| compound | symmetry | system | functional | result | experimental value |
|---|---|---|---|---|---|
| Sr3V2O8 | R-3m | - | PBE0 | average volume per atom 14 A^3/atom | volume = 14.10 Å³/atom (diffraction) |
| orthorhombic O₅RuV | Cmcm, orthorhombic | - | r2SCAN+U | largest atomic magnetic moment 1.01 μB; μ_0M_s 0.00 T; FM stabilisation energy against the most favourable competing order -151 meV per magnetic atom | - |
| triclinic Hg₂NiO₆W | P1, triclinic | - | r2SCAN meta-GGA | average volume per atom 15 A^3/atom | - |
| rhombohedral CFO₃Rb₃ | R3̄c, rhombohedral | - | DFT (PBE) | net magnetic moment μ 0.0 Bohr magnetons per atom | - |
| hexagonal Gd2O3 | P-3m1 | - | r2SCAN meta-GGA | average volume per atom 14 A^3/atom | Gd2O3 (Ia-3): volume = 15.70 Å³/atom (diffraction) |
| α-ZrNI | Pmmn | - | r2SCAN+D4 | enthalpy of formation -1.7 eV/atom | - |
| trigonal cesium hexafluorotitanate | P3̄m1, trigonal | - | HSE06 hybrid DFT | calculated minimum direct energy gap 7.29 eV; mass density 4.08 g/cm³; energy above the convex hull of competing phases -41 meV atom⁻¹ | density = 4.1 g/cm³ |
| tetragonal F₆HfNaRb | P4/nmm, tetragonal | - | r2SCAN meta-GGA | average volume per atom 18 A^3/atom | - |
| orthorhombic CCo₂GeY₂ | Immm, orthorhombic | - | r2SCAN meta-GGA | enthalpy of formation -0.5 eV/atom | - |
| orthorhombic CrHfS₂ | Cmcm, orthorhombic | - | r2SCAN meta-GGA | bulk elastic modulus 103 GPa | - |
| orthorhombic AuBiCl₂Se | Cmcm, orthorhombic | - | r2SCAN+D3 | mass density 7.22 g/cm³; energy above the convex hull of competing phases 74 meV atom⁻¹ | - |
| Li2Th3Sb2O4 | R-3m | - | r2SCAN meta-GGA | net magnetic moment μ 0.0 Bohr magnetons per atom | - |
| rhombohedral CuNaS₄Y₂ | R3m, rhombohedral | - | r2SCAN meta-GGA | mass density 3.80 g/cm³; energy above the convex hull of competing phases 13 meV atom⁻¹; energy of cohesion 4.99 eV/atom | - |
| ZrRu6P4 | P-6m2 | - | r2SCAN meta-GGA | calculated Eg 0.0 eV | - |
| monoclinic magnesium tetrafluoroborate | C2/m, monoclinic | - | HSE06 hybrid DFT | calculated Eg 10.8 eV | - |
| monoclinic AsNaS₂ | P2₁/c, monoclinic | - | DD-RSH-CAM with spin-orbit coupling | calculated Eg 2.5 eV | band gap = 2.23 eV |
| tetragonal Co₃Cu₃O₈ | P4̄m2, tetragonal | - | r2SCAN+U | average volume per atom 10 A^3/atom | - |
| tetragonal Br₄Li₂Mg | I4̄2m, tetragonal | - | HSE06 hybrid DFT | calculated minimum direct energy gap 5.80 eV | - |
| Ni3Si3Se2S | Pmn21 | - | DFT (PBE) | enthalpy of formation -0.3 eV/atom | - |
| monoclinic lanthanum sulfide bromide | P2₁/c, monoclinic | - | DFT (PBE) | average volume per atom 30 A^3/atom | - |
| cubic W₁₅Zr | Pm3̄m, cubic | non-spin-polarized | DFT (PBE) | enthalpy of formation 0.0 eV/atom | - |
| orthorhombic AgCs₂I₃ | Pnma, orthorhombic | - | HSEsol | average volume per atom 45 A^3/atom | volume = 45.63 Å³/atom (diffraction) |
| rhombohedral C₂CoK₂O₆ | R3̄m, rhombohedral | - | r2SCAN meta-GGA | net magnetic moment μ 0.0 Bohr magnetons per atom | - |
| orthorhombic N₃V₂ | Pnma, orthorhombic | - | r2SCAN meta-GGA | mass density 5.81 g/cm³; energy above the convex hull of competing phases 301 meV atom⁻¹; energy of cohesion 5.53 eV/atom; DOS(EF) 0.31 per eV per atom | - |